Simulation summary

Within PBEsol, Cu in Fm-3m is found to have a cell volume per atom of 11.3 Å³ per atom. When it is measured, the volume is 11.50 Å³/atom (diffraction).

CaLaY2Te4 in P2/m was studied in BEEF-vdW, where its cell volume per atom equals 31.7 Å³ per atom.

NbW2Pt2Al4 in C222 (at 2 GPa) was studied in PET-OMAD-S (machine-learned potential), where its cell volume per atom equals 15.2 Å³ per atom.

Within LAK, CdMg3S3Se in Amm2 is found to have a cell volume per atom of 24.5 Å³ per atom.

Within r2SCAN, Zr4TiVN6 in Amm2 is found to have a cell volume per atom of 11.1 Å³ per atom.

Within r2SCAN, Sn4HfZr3S12 in Pm is found to have a cell volume per atom of 24.8 Å³ per atom.

Within PBEsol, B5N3As2 in Cm is found to have a cell volume per atom of 8.6 Å³ per atom.

Within r2SCAN, YCuW2O8 in P-1 is found to have a cell volume per atom of 12.9 Å³ per atom. In the lab, YCuW2O8 (P1) shows a volume of 12.59 Å³/atom (diffraction).

HfMoVS6 in P312 was studied in vdW-DF-C09, where its cell volume per atom equals 18.0 Å³ per atom.

Within PET-OMat-S+D3(BJ) (machine-learned potential), TlGeBiI6 in P312 is found to have a cell volume per atom of 42.5 Å³ per atom.

Within PET-OMat-S+D3(BJ) (machine-learned potential), C5FeO5 in C2/c (at 0.5 GPa) is found to have a cell volume per atom of 14.9 Å³ per atom. When C5FeO5 (C2/c) at ambient pressure is measured, the volume is 16.01 Å³/atom (diffraction).

Within PET-OMat-S (machine-learned potential), RbCr5S8 in C2/m (+1% biaxial strain in the (001) plane) is found to have a cell volume per atom of 19.4 Å³ per atom. When unstrained RbCr5S8 (C2/m) is measured, the volume is 18.40 Å³/atom (diffraction).

NbRu4Al3 in Cmmm was studied in PBEsol, where its cell volume per atom equals 13.8 Å³ per atom.

AuAlTeSe in P4mm was studied in r2SCAN, where its cell volume per atom equals 22.4 Å³ per atom.

TcPt3O6 in Cmmm ((010)-plane biaxial strain: +3%) was studied in vdW-DF3-opt1, where its cell volume per atom equals 11.7 Å³ per atom.

AuAg8 in I4/mmm ((001)-plane biaxial strain: +1%) was studied in EAM (force field), where its cell volume per atom equals 17.1 Å³ per atom.